First-principles data

DFT-r2SCAN predicts that Mg3CdO4 in Pm-3m has an atomic volume of 10.6 A^3/atom.
DFT (LDA) predicts that Mo3ReS8 in Imm2 (+2% biaxial strain in the (001) plane) has an atomic volume of 17.3 A^3/atom.
DFT-PBE predicts that hexagonal MoP in P-6m2 (at 5 GPa) has an atomic volume of 14.2 A^3/atom. When MoP (P-6m2) at ambient pressure is measured, the volume is 14.35 Å³/atom (diffraction).
PBE+U predicts that monoclinic Ba2SrTi3O9 in Cm (-1% biaxial strain parallel to (001)) (remark: doubtful) has an atomic volume of 12.8 A^3/atom.
EAM (force field) gives WAu in Pm-3m an atomic volume of 17.0 A^3/atom.
DFT-PBEsol predicts that orthorhombic Pt3PdSi2 in Amm2 (+2% biaxial strain parallel to (010)) has an atomic volume of 14.4 A^3/atom.
DFT-PBE predicts that rhombohedral In3AlO6 in R3 has an atomic volume of 12.0 A^3/atom.
PBE+D3(BJ) predicts that cubic As in Pm-3m has an atomic volume of 19.5 A^3/atom. Experimentally, As (R-3m) has a volume of 21.53 Å³/atom (diffraction).